LaSeS [P21/c] by G₀W₀@r²SCAN => least direct gap by G0W0 from r2SCAN 1.84 eV, excess of the least direct gap over the band gap by G0W0 from r2SCAN 1.32 eV
KYSe2 [R-3m] by G₀W₀@r²SCAN => least direct gap by G0W0 from r2SCAN 4.45 eV, excess of the least direct gap over the band gap by G0W0 from r2SCAN 0.88 eV
YKGeS4 [P21] by G₀W₀@r²SCAN => least direct gap by G0W0 from r2SCAN 4.28 eV, excess of the least direct gap over the band gap by G0W0 from r2SCAN 0.10 eV [lab value: band gap 3.15 eV]
TlI7 [P2/m], start: r²SCAN by G₀W₀@r²SCAN => least direct gap by G0W0 from r2SCAN 1.88 eV, excess of the least direct gap over the band gap by G0W0 from r2SCAN 0.21 eV
scandium oxybromide [Pmmn] by G₀W₀@r²SCAN => least direct gap by G0W0 from r2SCAN 6.31 eV, excess of the least direct gap over the band gap by G0W0 from r2SCAN 0.00 eV
lithium fluoride [P-6m2], start: r²SCAN by G₀W₀@r²SCAN => least direct gap by G0W0 from r2SCAN 14.50 eV, excess of the least direct gap over the band gap by G0W0 from r2SCAN 0.00 eV [lab value: LiF (Fm-3m): band gap 14.0 eV]
Cd3AsI3 [Cm], start: r²SCAN by G₀W₀@r²SCAN => least direct gap by G0W0 from r2SCAN 1.98 eV, excess of the least direct gap over the band gap by G0W0 from r2SCAN 0.03 eV
NbAg3Se4 [P-43m], start: r²SCAN by G₀W₀@r²SCAN => least direct gap by G0W0 from r2SCAN 2.85 eV, excess of the least direct gap over the band gap by G0W0 from r2SCAN 0.38 eV
CdMg4CaN4 [P-3m1], start: r²SCAN by G₀W₀@r²SCAN => least direct gap by G0W0 from r2SCAN 2.66 eV, excess of the least direct gap over the band gap by G0W0 from r2SCAN 0.05 eV
SiB3 [P2/m], start: r²SCAN by G₀W₀@r²SCAN => least direct gap by G0W0 from r2SCAN 2.30 eV, excess of the least direct gap over the band gap by G0W0 from r2SCAN 0.04 eV [lab value: SiB3 (Imma): band gap 2.0 eV (diffuse reflectance)]
Li2AgVS4 [P-42m] by G₀W₀@r²SCAN => least direct gap by G0W0 from r2SCAN 3.15 eV, excess of the least direct gap over the band gap by G0W0 from r2SCAN 0.16 eV
hexagonal perovskite RbMgH3 [P63/mmc] by G₀W₀@r²SCAN => least direct gap by G0W0 from r2SCAN 5.58 eV, excess of the least direct gap over the band gap by G0W0 from r2SCAN 0.33 eV